Simulation summary

compound	symmetry	system	theory	remark	top optical phonon [cm-1]	observed
CuGaS2	P4/mmm, #123	+2% uniaxial strain along [001]	CHGNet 0.3.0 (machine-learned potential)	without LO-TO splitting	144	unstrained CuGaS2 (chalcopyrite, I-42d): highest zone-centre phonon 372 cm⁻¹ (Raman spectroscopy)
Hg3Mg3S4Se2	Cm, #8	-	SevenNet-l3i5 (machine-learned potential)	without LO-TO splitting	347	-
K3NbO9Ta2	P4/mmm, #123	+2.25% shear strain between [100] and [001]	DFT-PBEsol	without LO-TO splitting	827	-
CuO8W2Zn	P2, #3	-	PET-OMAD-S (machine-learned potential)	without LO-TO splitting	843	-